Calculated properties

InSn3 [Fm-3m], +1.6% uniaxial strain along [111] | r2SCAN+rVV10 (remark: doubtful) | ⟨vF⟩ 10.84 10⁵ m/s
BaGe [No. 63], +2% uniaxial strain along [001], other dimensions held | DFT (PBEsol) (remark: doubtful) | ⟨vF⟩ 3.275 10⁵ m/s
NiAs-type MoN | r2SCAN meta-GGA (remark: doubtful) | ⟨vF⟩ 3.455 10⁵ m/s
L12 LuAl3 [Pm-3m], +2% biaxial strain in the (001) plane | WC (remark: doubtful) | ⟨vF⟩ 6.942 10⁵ m/s
HfTaSi2 [No. 65] | DFT (PBEsol) | ⟨vF⟩ 5.251 10⁵ m/s
In2NP [P-6m2] | rev-vdW-DF2 | ⟨vF⟩ 2.238 10⁵ m/s
Hg3Zn [Pm-3m] | PBE+D4 (remark: doubtful) | ⟨vF⟩ 11.76 10⁵ m/s
AgIn3 [No. 123] | DFT (PBE) | ⟨vF⟩ 9.742 10⁵ m/s | intraband plasma frequency ωp (isotropic average) 8.011 eV | free-carrier plasma energy in the ab plane 8.486 eV | free-carrier plasma energy in the c direction 6.962 eV | ρ0λ averaged over transport directions 9.751 10⁻¹⁶ Ω m² | bulk resistivity × MFP, basal plane 8.897 10⁻¹⁶ Ω m²
LaVZn2 [No. 123], on the lattice of LaMnZn2 | r2SCAN meta-GGA | ⟨vF⟩ 3.020 10⁵ m/s | spin polarisation in the vicinity of the Fermi level 15.89 % | largest local spin magnetic moment μ_spin 2.212 μB
Ti2MnCo [P4/mmm] | r2SCAN meta-GGA | ⟨vF⟩ 3.928 10⁵ m/s | largest local spin magnetic moment μ_spin 0.990 μB
NaCl-type InSb | MS2 (remark: doubtful) | ⟨vF⟩ 10.25 10⁵ m/s
Ni3Si [Pm-3m], at 5 GPa | r2SCAN meta-GGA | ⟨vF⟩ 1.748 10⁵ m/s
WRuAgAl [F-43m], on the lattice of TaRuAgAl | r2SCAN+rVV10 | ⟨vF⟩ 2.975 10⁵ m/s
YPb3 [No. 221] | DFT-LDA (remark: doubtful) | ⟨vF⟩ 6.124 10⁵ m/s
TiCo2Al [P4/mmm], +1% biaxial strain in the (001) plane | DFT (PBE) | ⟨vF⟩ 2.719 10⁵ m/s | largest local spin magnetic moment μ_spin 0.611 μB | E_strain 2.306 meV/atom | average in-plane stress (tensile positive) 2.425 GPa; vs experiment: unstrained TiCo2Al (Fm-3m): ordered moment = 0.35 μB (for Co)
Ag3Zn [No. 221] | DFT (PBE) | ⟨vF⟩ 11.84 10⁵ m/s
PdTeSe [P3m1], +1.5% biaxial strain in the (0001) plane | rSCAN (remark: doubtful) | ⟨vF⟩ 5.895 10⁵ m/s
Co2BeGa [No. 225], on the lattice of Co2MnGa | MS2 | ⟨vF⟩ 5.797 10⁵ m/s | largest local spin magnetic moment μ_spin 0.000 μB
HfZrCSe [R3m], +2.4% biaxial strain in the (0001) plane | r2SCAN meta-GGA (remark: doubtful) | ⟨vF⟩ 5.167 10⁵ m/s
AgIn [No. 166] | DFT (PBEsol) (remark: doubtful) | ⟨vF⟩ 12.18 10⁵ m/s
Zn2Bi [No. 191] | r2SCAN meta-GGA | ⟨vF⟩ 12.05 10⁵ m/s
hcp Zr, +3% biaxial strain in the (10-10) plane | PW91+SOC (remark: doubtful) | ⟨vF⟩ 2.817 10⁵ m/s
MgAg [No. 166] | DFT-LDA (remark: doubtful) | ⟨vF⟩ 10.71 10⁵ m/s
Ni3Al [No. 225] | DFT (PBE) | ⟨vF⟩ 3.015 10⁵ m/s